First-principles data

compound & symmetry & system & experiment & method & remark & result \\
\hline
(010) Bi$_2$Sn$_4$SiO$_{13}$ surface & C2/c & - & - & r2SCAN+rVV10 & - & surface energy 1.2 J/m2 \\
(100) Ca$_3$Lu$_2$Ge$_5$ surface & Pnma & - & - & r2SCAN & - & work function 2.1 eV \\
EuAg$_7$Cd$_4$InSn$_3$Te$_{12}$S$_4$ & P1 & - & - & r2SCAN+rVV10 & - & formation energy -0.4 eV/atom \\
Mg$_2$PtO$_4$ & I$\bar{4}$2d & O vacancy defect (VO) & - & the study of a defect (r2SCAN, against HSE06's band edges) & - & defect's formation energy in mid-gap, under the growth that favours it 2.58 eV \\
Rb$_2$CdBr$_2$F$_2$ & I4/mmm & - & - & r2SCAN+rVV10 & - & formation energy -2.2 eV/atom \\
(100) LiCaCd(BF$_4$)F$_4$ surface & I$\bar{4}$m2 & - & - & r2SCAN & - & surface energy 0.4 J/m2 \\
SrCaMgSi$_2$O$_7$ & Cmm2 & - & - & r2SCAN & - & volume 13 Å³/atom \\
TiBeCd7Si7As12P4 & P1 & - & - & B3LYP & - & calculated band gap 2.0 eV \\
nickel monosilicide & Pmmn & - & NiSi (Pnma): plasma energy 3.8 eV (Drude fit to optical constants) & r2SCAN, from the Fermi surface & - & mean plasma frequency 5.04 eV \\
NbRh$_4$Ga$_3$ & P4/mmm & - & - & r2SCAN & - & net magnetic moment 0.0 μB/atom \\
Al2VTe4 & Cmmm & - & - & r2SCAN+rVV10 & - & net magnetic moment 0.0 μB/atom \\
(121) Sc$_5$Pd$_4$Pt$_5$ZnSn$_4$ surface & I$\bar{4}$ & - & - & LDA & - & surface energy 1.5 J/m2 \\
MgZr$_4$O$_9$ & C2/m & - & - & HSE06 & - & calculated least direct gap 5.37 eV; calculated band gap with spin-orbit coupling 5.31 eV \\
Cr$_2$FeC$_2$ & Cmcm & - & - & r2SCAN & - & volume 9 Å³/atom \\
HfTa$_2$C$_2$ & P$\bar{3}$m1 & - & - & r2SCAN & - & density 14.01 g/cm³; energy above competing phases 119 meV/atom; cohesive energy 8.24 eV/atom; states at Fermi level 0.34 per eV per atom \\
SnF$_3$ & C2/c & start: r²SCAN & - & G₀W₀@r2SCAN & - & least direct gap by G0W0 from r2SCAN 6.87 eV; excess of the least direct gap over the band gap by G0W0 from r2SCAN 0.00 eV \\
InTa$_4$Se$_8$ & R3m & - & - & r2SCAN & - & volume 23 Å³/atom \\
AlTiO3 & R-3, No. 148 & - & - & r2SCAN & - & volume 10 Å³/atom \\
(331) arsenic trisulfide surface & Fd$\bar{3}$m & - & - & r2SCAN+rVV10 & - & surface energy 0.1 J/m2 \\
cadmium metaarsenate & P$\bar{3}$1m & - & - & r2SCAN+rVV10 & - & density-of-states mass of the electrons 0.29 mₑ; density-of-states mass of the holes 7.30 mₑ; electrons' least distance to the next band, among the states near their edge 2.86 eV; electron mass in the lightest direction 0.28 mₑ; electron mass in the heaviest direction 0.34 mₑ; distance from the electrons' edge to the other spin's 0.00 eV \\
ThB$_2$O$_5$ & P2$_1$/c & - & - & r2SCAN & - & net magnetic moment 0.0 μB/atom \\
Ta$_2$W$_3$Sn & P4/nmm & - & - & r2SCAN & - & formation energy 0.0 eV/atom \\
Tl4PbCdV6O24 & C2/m & - & - & r2SCAN+U & - & net magnetic moment 0.0 μB/atom \\
orthorhombic calcium zirconate & Pnma & - & - & r2SCAN & - & net magnetic moment 0.0 μB/atom \\
PrPt4Tl & I4/mmm & - & - & r2SCAN & - & density 15.11 g/cm³; energy above competing phases 276 meV/atom; states at Fermi level 0.39 per eV per atom \\
NaNd3CuHf(SO4)4(TeO3)4 & P1 & - & - & r2SCAN+U & 4f moments left out; the magnetic order is undecided & net magnetic moment 0.0 μB/atom \\
garnet-type Na$_3$Ga$_3$Te$_2$O$_{12}$ & - & - & - & PBEsol & - & calculated band gap 2.1 eV \\
Ti2TaO6 & C2/m & - & - & r2SCAN+U & - & mass that the first step gives off as O2 1.4 % \\
La$_5$Mo$_2$O$_{12}$ & C2 & - & - & r2SCAN+U & - & energy of a vacancy of O in a face 4.12 eV \\
LuInF$_6$ & Pmn2$_1$ & - & - & r2SCAN & - & shear modulus 52 GPa; Young's modulus 131 GPa \\
MgGa2SnN4 & I-42m & - & - & HSE06 & - & formation energy -0.4 eV/atom \\
CuMg(OH)4 & P21/c & (001) surface & - & r2SCAN+U+rVV10 & - & surface energy 0.5 J/m2 \\